Q: What does vdW-DF-C09 give for CH4N2S in P2_1/c, no. 14 (under 8 GPa)?
A: The computed E_gap is 3.60 eV.

Task: estimate the PBEsol result for Ni6Sc4SiGe in P-3m1, no. 164 (+1.6% strain applied along the [11-20] axis).
Answer: computed E_gap 0.00 eV

Task: estimate the GW (G₀W₀@HSE06) result for PbSnBeMgP4 in I-4, no. 82.
Answer: computed E_gap 1.36 eV

Q: What does HSE06 give for anticotunnite Mg2Si?
A: The computed E_gap is 0.00 eV.
In the lab, Mg2Si (cubic, Fm-3m) shows a band gap of 0.77 eV.

Q: What does PBEsol give for Pb2STe in R3m, no. 160 (R3m-ordered, unlike-pair fraction 38%)?
A: The computed E_gap is 0.39 eV.

Task: estimate the LDA (VWN) result for ZnCu2GeSTe3 in Amm2, no. 38.
Answer: computed E_gap 0.00 eV

Q: What does MS-PBEl give for Na2HPSe4 in P1, no. 1 (at the lattice parameters of Cu2HPSe4)?
A: The computed E_gap is 1.94 eV.

Task: estimate the DD-r2SCANH result for AlSc4AgSe8 in P-42m, no. 111 (-2.4% strain applied along the [100] axis) (remark: doubtful: the step to a band edge, which was taken from another method's bands, may not hold here).
Answer: computed E_gap 2.88 eV

Task: estimate the r2SCAN result for C14H10N4O4 in P-1, no. 2.
Answer: computed E_gap 2.91 eV

Q: What does PBEsol give for Cu2GaAlS4 in I-4?
A: The computed E_gap is 1.26 eV.

Task: estimate the TASK result for Sn6H18F2N2Pd in C2/m, no. 12.
Answer: computed E_gap 2.67 eV

Q: What does PBEsol+DMFT give for Fe2CoNiB4 in Amm2 (+0.5% biaxial strain in the (010) plane)?
A: The computed E_gap is 0.00 eV.

Q: What does PBEsol give for BeCdZnSe3 in Imm2 (-2.4% uniaxial strain along [010])?
A: The computed E_gap is 1.28 eV.

Q: What does HSE06+D3(BJ) give for C7H6N4Se in P-1, no. 2?
A: The computed E_gap is 2.51 eV.

Q: What does r2SCAN give for corundum-type V2O3 (strained +2.25% in shear between [0001] and [11-20])?
A: The computed E_gap is 0.00 eV.
As measured, unstrained V2O3 (C2/c) has a band gap of 0.6 eV (at an unstated temperature).

Task: estimate the GW (G₀W₀@r2SCAN) result for SnMnTl2Te4 in I-42m, no. 121 ((001)-plane biaxial strain: +2%).
Answer: computed E_gap 1.18 eV